Calculated properties

Task: estimate the PET-OMat-S (machine-learned potential) result for rhombohedral Pb₂ZnSn₂S₅ (space group R3̄m, no. 166).
Answer: cell volume per atom 24 A^3/atom

Task: estimate the PBEsol+SOC result for tetragonal Cu₂Al (space group P4/nmm, no. 129).
Answer: theoretical band gap 0.0 eV

Task: estimate the r²SCAN result for trigonal Na₆O₂S (space group P3̄1m, no. 162).
Answer: enthalpy of formation -1.3 eV per atom

Q: What does r2SCAN+D3(BJ) give for rhombohedral Zn₂BiSbO₆ (space group R3̄, no. 148)?
A: The theoretical band gap is 2.7 eV.

Experiment gives VBiO4 (C2/c) a highest zone-centre phonon of 826 cm⁻¹ (monoclinic scheelite (clinobisvanite), powder, Raman spectroscopy).
Task: estimate the r²SCAN result for monoclinic VBiO₄ (space group C2/c, no. 15) (remark: without LO-TO splitting).
Answer: highest Γ-point phonon frequency 825 cm⁻¹

Task: estimate the PET-OMat-S (machine-learned potential) result for monoclinic PdCu₂ (space group C2/m, no. 12) (P = 2 GPa).
Answer: cell volume per atom 13 A^3/atom

Task: estimate the PET-MAD-S 1.6 (machine-learned potential) result for TaTiSi2 (space group Pmn21).
Answer: lowest zone-centre optic mode frequency (negative when imaginary) 116.4 cm⁻¹

Q: What does GGA-PBEsol give for ZrSe2 (space group I-42d) (remark: doubtful)?
A: The mh* (harmonic average over directions) is 3.688 m₀.

Task: estimate the ωB97X result for trigonal BAl₂P₂As (space group P3m1, no. 156).
Answer: theoretical band gap 6.0 eV

Q: What does HSE give for trigonal Nb₂W₃Mo₄ (space group P3̄m1, no. 164)?
A: The theoretical band gap is 0.0 eV.

Task: estimate the PET-MAD-S 1.6 (machine-learned potential) result for orthorhombic ZrZnInAl (space group Pmmm, no. 47).
Answer: enthalpy of formation -0.4 eV per atom

Task: estimate the DFT-LDA result for orthorhombic Rh₂CdLi₃ (space group Cmmm, no. 65).
Answer: density of states within about 0.2 eV of the Fermi energy 0.437 states/eV per atom

Task: estimate the PET-OMat-S (machine-learned potential) result for cubic TaHfWMo (space group F4̄3m, no. 216).
Answer: arithmetic mean of the Voigt and Reuss shear moduli 42.38 GPa, Young's modulus (Voigt–Reuss–Hill average) 118.4 GPa, C11 273.2 GPa, C12 150.9 GPa, C44 33.04 GPa and VRH Poisson's ratio 0.397

Q: What does GGA-PBEsol give for Rb2HfIBr5 (space group I4mm)?
A: The enthalpy of formation is -1.7 eV per atom.

Q: What does GGA-PBEsol give for Ti3Al2 (space group R-3m)?
A: The net magnetic moment μ is 0.2 μ_B/atom.

Q: What does r²SCAN give for Cu3Au-type Pt₃In?
A: The lowest zone-centre optic mode frequency (negative when imaginary) is 98.94 cm⁻¹.